Calculated properties

Crystal; Symmetry; System; observed; Functional; Result
NbMoN; P4/nmm; -2% biaxial strain in the (001) plane; unstrained NbMoN (P4/nmm): a = 3.095, c = 7.799 Å; r2SCAN; "lattice parameter a 3.029 Å; lattice parameter c 7.906 Å; D_calc 9.288 g cm⁻³; average nearest-neighbor distance ⟨d_NN⟩ 2.166 Å; shortest bond length from N to its first coordination sphere 2.162 Å; longest center-to-vertex distance in the N coordination polyhedron 2.303 Å"
AuCN; P6mm; -; a = 3.4, c = 5.09 Å (hexagonal), density = 7.122 g/cm³; r²SCAN+D3(BJ); "lattice parameter a 3.344 Å; D_calc 7.538 g cm⁻³; average nearest-neighbor distance ⟨d_NN⟩ 1.416 Å"
CaMgAl4; F-43m; -; -; r2SCAN; "lattice parameter a 7.819 Å; D_calc 2.394 g cm⁻³; average nearest-neighbor distance ⟨d_NN⟩ 2.922 Å"
Ba2CaWO6; I4/m; -; a = 5.93, c = 8.397 Å (diffraction); r2SCAN; "lattice parameter a 5.937 Å; lattice parameter c 8.464 Å; D_calc 6.619 g cm⁻³; average nearest-neighbor distance ⟨d_NN⟩ 2.145 Å"
tetragonal Fe2B; -; at 16 GPa; Fe2B (tetragonal, I4/mcm) at ambient pressure: a = 5.11 Å, density = 7.32 g/cm³; r2SCAN; "lattice parameter a 4.994 Å; lattice parameter c 4.143 Å; D_calc 7.873 g cm⁻³; average nearest-neighbor distance ⟨d_NN⟩ 2.111 Å; shortest bond length from Fe to its first coordination sphere 2.131 Å; longest center-to-vertex distance in the Fe coordination polyhedron 2.656 Å"
zinc-blende GaAs; F-43m; +1.2% uniaxial strain along [111]; "unstrained GaAs (cubic, F-43m): a = 5.653 Å; unstrained GaAs (zincblende, F-43m): density = 5.36 g/cm³"; r2SCAN; "lattice parameter a 5.682 Å; D_calc 5.237 g cm⁻³; average nearest-neighbor distance ⟨d_NN⟩ 2.457 Å; shortest bond length from As to its first coordination sphere 2.457 Å; longest center-to-vertex distance in the As coordination polyhedron 2.472 Å; average lateral strain -0.201 %"
wurtzite-derived MgGeN2; -; -; a = 5.502, b = 6.625, c = 5.184 Å (293 K, powder XRD, on the paper's own axes), density = 4.41 g/cm³ (X-ray density, X-ray powder diffraction); r2SCAN; "lattice parameter a 5.497 Å; unit-cell edge length b 6.606 Å; lattice parameter c 5.171 Å; D_calc 4.419 g cm⁻³; average nearest-neighbor distance ⟨d_NN⟩ 1.910 Å; mean separation ⟨d⟩ between germanium and its 4 closest neighbors 1.865 Å"
Co2NiAl3; C2/m; -3% biaxial strain in the (001) plane; -; r2SCAN; "lattice parameter a 8.107 Å; unit-cell edge length b 3.686 Å; lattice parameter c 4.975 Å; D_calc 6.215 g cm⁻³; average nearest-neighbor distance ⟨d_NN⟩ 2.376 Å; shortest bond length from Co to its first coordination sphere 2.380 Å"